Simulation summary

Formula & Symmetry & Case & Theory & Remark & Volume [Å³ per atom] & expt. \\
\hline
tetragonal NaPb & No. 123 & - & optB88-vdW & - & 28.7 & NaPb (I41/acd): volume 31.04 Å³/atom (diffraction) \\
tetragonal zirconium orthosilicate & No. 113 & - & SevenNet-0 (machine-learned potential) & - & 10.5 & ZrSiO4 (I41/amd): volume 10.91 Å³/atom (diffraction) \\
rhombohedral Li2NiMn3O8 & No. 166 & - & DFT (PBE) & not the ground state & 10.0 & - \\
orthorhombic Pb3HfTi2O9 & No. 65 & under 6 GPa & CHGNet 0.3.0 (machine-learned potential) & - & 12.8 & - \\
CsCl-type YZn & - & - & PET-OMAD-S (machine-learned potential) & - & 21.8 & volume 22.56 Å³/atom (diffraction) \\
beta-molybdenum disilicide & - & - & DFT (PBEsol) & - & 13.3 & MoSi2 (I4/mmm): volume 13.42 Å³/atom (diffraction) \\
Sn5C3 & P-43m & - & PET-MAD-S 1.6 (machine-learned potential) & - & 20.2 & - \\
monoclinic Mg3Zn4O7 & No. 8 & ordered Cm structure with 48% unlike-atom pairs & MACE-MPA-0 (machine-learned potential) & - & 12.3 & - \\
monoclinic NaBiZrTiO6 & No. 8 & - & DFT (PBE) & - & 16.6 & - \\
monoclinic Ta3GeSi5 & No. 8 & - & DFT (PBE) & - & 15.0 & - \\
orthorhombic Ti3MoAl8 & No. 38 & uniaxial [100] strain of +1.5% & DFT (PBEsol) & - & 15.5 & - \\
tetragonal iron & No. 139 & - & EAM (force field) & doubtful & 11.7 & Fe (Im-3m): volume 11.77 Å³/atom (300 K, diffraction) \\
rhombohedral ZnMnSSe & No. 160 & - & PET-OMat-S (machine-learned potential) & not the ground state & 18.4 & - \\
tetragonal TiNbC2 & No. 123 & +3% equibiaxial strain in (001) & DFT (PBEsol) & - & 11.0 & - \\
rhombohedral BVCSi & No. 160 & - & PBE+D3(BJ) & - & 9.0 & - \\
B2 MgAg & Pm-3m & - & DFT (PBEsol) & - & 17.7 & volume 18.16 Å³/atom (diffraction) \\
tetragonal BaSrZr2O6 & No. 123 & - & MACE-MPA-0 (machine-learned potential) & - & 15.1 & - \\
rhombohedral stannic oxide & No. 155 & - & DFT (PBE) & - & 27.0 & SnO2 (P42/mnm): volume 11.92 Å³/atom (diffraction) \\
orthorhombic Fe2Co3Pt & No. 65 & -1.6% equibiaxial strain in (100) & PET-OMat-S (machine-learned potential) & - & 11.9 & - \\
tetragonal Pb2Hg3S5 & No. 119 & -1% equibiaxial strain in (001) & PET-OMat-S (machine-learned potential) & - & 30.3 & - \\
Mg2SnGeO4 & Cm & - & rev-vdW-DF2 & - & 13.0 & - \\
NbSiCSn & P3m1 & - & PET-MAD-S 1.6 (machine-learned potential) & - & 18.4 & - \\
GeZnO2 & Pmc21 & - & WC & - & 14.7 & - \\
cubic magnesium telluride & No. 225 & - & DFT (PBEsol) & - & 25.8 & MgTe (P63mc): volume 33.00 Å³/atom (diffraction) \\
brookite TiO2 & Pbca & -0.8% biaxial strain in the (010) plane & Buckingham (force field) & - & 10.5 & unstrained TiO2 (Pbca): volume 10.72 Å³/atom (diffraction) \\
vacancy-ordered double perovskite Cs2SnCl6 & Fm-3m & - & TPSS & - & 35.3 & volume 30.97 Å³/atom (diffraction) \\
monoclinic Sn2S3Se & No. 8 & ordered Cm structure with 38% unlike-atom pairs & DFT-LDA & - & 22.6 & - \\
Mo4STe7 & Cm & +1% biaxial strain in the (001) plane & rev-vdW-DF2 & - & 24.9 & - \\
trigonal PbSi4C4Sn & No. 156 & - & PET-MAD-S 1.6 (machine-learned potential) & - & 14.8 & - \\
LaB6 & Pm-3m & -1% biaxial strain in the (111) plane & PET-MAD-S 1.6 (machine-learned potential) & - & 10.2 & unstrained LaB6 (Pm-3m): volume 10.26 Å³/atom (diffraction) \\
NiAuMg2 & P4/mmm & - & DFT (PBE) & - & 16.2 & - \\
orthorhombic ZrTi2Si2Ge & No. 65 & uniaxial [100] strain of +1.5% & rev-vdW-DF2 & - & 16.5 & - \\